At the GGA-PBEsol level, NaBiTi2O6 [R3] (+2.4% biaxial strain in the (0001) plane) shows a volume per atom of 12.0 Å3/atom.

According to r²SCAN, AgCu2Al4 [R-3m] has a volume per atom of 14.8 Å3/atom.

At the GGA-PBEsol level, Pb6SSe4Te [P3m1] (+1.2% (0001) biaxial strain) shows a volume per atom of 29.1 Å3/atom.

According to HSE06, lanthanum vanadite (LaVO3) [Imma] has a volume per atom of 12.0 Å3/atom. Experimentally, LaVO3 (Pnma) has a volume of 12.11 Å³/atom (diffraction).